Calculated properties

Within revTPSS, Mg4SnGeSi2N8 in P1 is found to have an atomic volume of 11.9 Å3/atom.
Within PET-OMat-S+D3(BJ) (machine-learned potential), orthorhombic La2Ti2O7 in Cmc21 (-1.2% uniaxial strain along [010]) is found to have an atomic volume of 12.6 Å3/atom. Experiment gives unstrained La2Ti2O7 (P21) a volume of 12.65 Å³/atom (diffraction).